{"compound": "stannite Cu2GeHgS4", "system": "(001) biaxial strain, ε = +1.5%", "method": "HSE03", "computed lowest direct bandgap [eV]": 0.766, "experimental value": "unstrained Cu2GeHgS4 (high-temperature orthorhombic, Pmn21): band gap = 1.6 eV"}
{"compound": "monoclinic AlBIn2N4", "space_group": "Cm, #8", "method": "GGA-PBE", "computed lowest direct bandgap [eV]": 0.865}
{"compound": "rhombohedral ZnSiN2 (zinc silicon nitride)", "space_group": "R3m, #160", "system": "(0001) biaxial strain, ε = -3%", "method": "HSE06@PBE", "computed lowest direct bandgap [eV]": 2.225}
{"compound": "Ge3Si5", "space_group": "Cm", "system": "+3% uniaxial strain along [100]", "method": "PBE0", "computed lowest direct bandgap [eV]": 2.037}
{"compound": "trigonal Cd2MgTe3", "space_group": "P3m1, #156", "system": "(0001) biaxial strain, ε = -1%", "method": "GGA-PBEsol", "computed lowest direct bandgap [eV]": 1.051}
{"compound": "tetragonal O6Pb2SnZr", "space_group": "P4/mmm, #123", "method": "HSE06@PBE", "computed lowest direct bandgap [eV]": 3.606}
{"compound": "ScAlN2", "space_group": "Pna21", "system": "at 9 GPa", "method": "PW91", "computed lowest direct bandgap [eV]": 1.737}
{"compound": "monoclinic GeO8SiSn2", "space_group": "P2/m, #10", "system": "(001) biaxial strain, ε = -3%", "method": "r2SCAN+D3(BJ)", "computed lowest direct bandgap [eV]": 2.906}
{"compound": "HfSnO4", "space_group": "Cmmm", "method": "HSE06@PBE", "computed lowest direct bandgap [eV]": 3.892}
{"compound": "orthorhombic O8SiZr3", "space_group": "Pmm2, #25", "method": "HSE06+D3(BJ)", "computed lowest direct bandgap [eV]": 4.369}
{"compound": "tetragonal BaCaO6Sn2", "space_group": "P4/mmm, #123", "system": "at the lattice parameters of BaPbSn2O6", "method": "r²SCAN", "computed lowest direct bandgap [eV]": 2.511}
{"compound": "wurtzite aluminum nitride", "space_group": "P6_3mc, #186", "system": "[0001], [11-20] shear strain component = +1.2%", "method": "r²SCAN", "computed lowest direct bandgap [eV]": 4.928, "experimental value": "unstrained AlN (2H, P63mc): band gap = 6.05 eV (direct)"}
{"compound": "monoclinic HfO8Ti3", "space_group": "C2/m, #12", "system": "(100) biaxial strain, ε = +3%", "method": "GW (G0W0@PBE)", "computed lowest direct bandgap [eV]": 3.334}
{"compound": "alpha-V2O5", "space_group": "Pmmn", "method": "HSE", "computed lowest direct bandgap [eV]": 3.558, "experimental value": "smallest direct gap = 2.3 eV (powder, diffuse reflectance)"}
{"compound": "lanarkite (O5Pb2S)", "method": "GGA-PBE", "computed lowest direct bandgap [eV]": 3.248}
{"compound": "Ba4PbTi5O15", "space_group": "P4/mmm", "method": "GGA-PBE", "computed lowest direct bandgap [eV]": 1.987}
{"compound": "H2CdSnO4", "space_group": "Pm", "method": "HSE06@PBE", "computed lowest direct bandgap [eV]": 2.764}
{"compound": "trigonal HfSSe", "space_group": "P3m1, #156", "method": "GW (G0W0@PBEsol)", "computed lowest direct bandgap [eV]": 2.375}
{"compound": "WMoO6", "space_group": "Imma", "system": "at 1.5 GPa", "method": "r²SCAN", "computed lowest direct bandgap [eV]": 0.490}
{"compound": "Hg3Zn3SeTe5", "space_group": "P3m1", "system": "+0.5% biaxial strain in the (0001) plane", "method": "HSE", "computed lowest direct bandgap [eV]": 0.539}
{"compound": "orthorhombic ZrNBr (zirconium nitride bromide)", "space_group": "Pmmn, #59", "method": "LDA (VWN)", "computed lowest direct bandgap [eV]": 1.720}
{"compound": "3R-indium monoselenide", "method": "HSE06+D4", "computed lowest direct bandgap [eV]": 1.014, "experimental value": "smallest direct gap = 1.35 eV (rhombohedral)"}
{"compound": "orthorhombic BrI2PbRb", "space_group": "Pmmm, #47", "method": "r²SCAN", "computed lowest direct bandgap [eV]": 2.618}
{"compound": "tetragonal BaSrTi2O6 (BST50)", "space_group": "I4mm, #107", "system": "uniaxially strained by +2% along [100], zero transverse strain", "method": "GGA-PBEsol", "computed lowest direct bandgap [eV]": 1.757, "experimental value": "BaSrTi2O6 (alloy, Pm-3m): smallest direct gap = 3.96 eV (film, optical transmittance)"}